LuScOsPt (space group F-43m) | PBEsol | calculated electronic band gap 0.0 eV
InTe (space group Fm-3m) | r2SCAN+rVV10 | magnetic moment 0.0 μB per atom
Th₂Rb₂P₃F (space group R3̄m, #166) | r²SCAN (remark: without LO-TO splitting) | ω_max(Γ) 283 cm-1
LiPdCu (space group Cmmm) | PBE | mass density 7.41 g/cm^3 | ΔE vs. competing phases 17 meV per atom | cohesive energy E_c 3.22 eV atom⁻¹ | DOS(E_F) 0.24 per eV per atom
TaOI2 (space group C2/m) | rev-vdW-DF2 | ΔH_f -1.4 eV atom⁻¹
AgNi₃N (space group Pm3̄m, #221) | r²SCAN | ΔH_f 0.0 eV atom⁻¹
GeB₂O₅ (space group C222₁, #20) | r²SCAN | calculated electronic band gap 5.6 eV
Ge₄Te₃I₂ (space group Cm, #8) | r2SCAN+D4 | calculated electronic band gap 1.1 eV
NbCaO₃ (space group Pnma, #62) | r²SCAN | magnetic moment 0.0 μB per atom
LiTi2Al5 (space group P4/mmm) | r²SCAN | mass density 3.20 g/cm^3 | ΔE vs. competing phases 35 meV per atom | cohesive energy E_c 3.99 eV atom⁻¹ | DOS(E_F) 0.31 per eV per atom
Ta2ReSe6 (space group Cm) | optB88-vdW | ΔH_f -0.7 eV atom⁻¹
Ba3I5Cl (space group Amm2) | r2SCAN+rVV10 | ΔH_f -2.3 eV atom⁻¹
Zn₂Mg₂LiP₃ (space group Cm, #8) | r²SCAN | calculated electronic band gap 1.5 eV
TaLi₂NaS₄ (space group I4̄2m, #121) | G0W0@r2SCAN | min. E_g^dir (G0W0, r2SCAN start) 4.77 eV | E_g,dir − E_g (G0W0 on r2SCAN) 0.31 eV
In₄HgSr₆ (space group P4/mmm, #123) | r²SCAN | V/N 36 Å³ per atom
RhThH₆ (space group R3̄m, #166) | r²SCAN | magnetic moment 0.0 μB per atom
LiNaS (space group Pnma, #62) | HSE06 | calculated electronic band gap 4.4 eV
Zr₅Hf (space group P6̄2m, #189) | PBEsol, Reuss's bound at 300 K | B_R (300 K, PBEsol) 99.3 GPa
MgIn2S4 (space group I-4) | r²SCAN | V/N 26 Å³ per atom [experiment: MgIn2S4 (Fd-3m): volume = 21.80 Å³/atom (diffraction)]
PrAu2Si2 (space group I4/mmm) | r²SCAN | V/N 19 Å³ per atom [experiment: volume = 18.87 Å³/atom (diffraction)]
K2PdH4 (space group I4/mmm) | HSE06 | calculated electronic band gap 3.9 eV
CoTeSeCl (space group C2/m, #12) | r2SCAN+rVV10, from the optical spectrum | plasma frequency ω_p of the free electrons 2.61 eV
Ho2TiO5 (space group Pnma) | r²SCAN | V/N 13 Å³ per atom
AlLaSi₂ (space group P3̄m1, #164) | PBEsol | mass density 4.37 g/cm^3 | DOS(E_F) 0.30 per eV per atom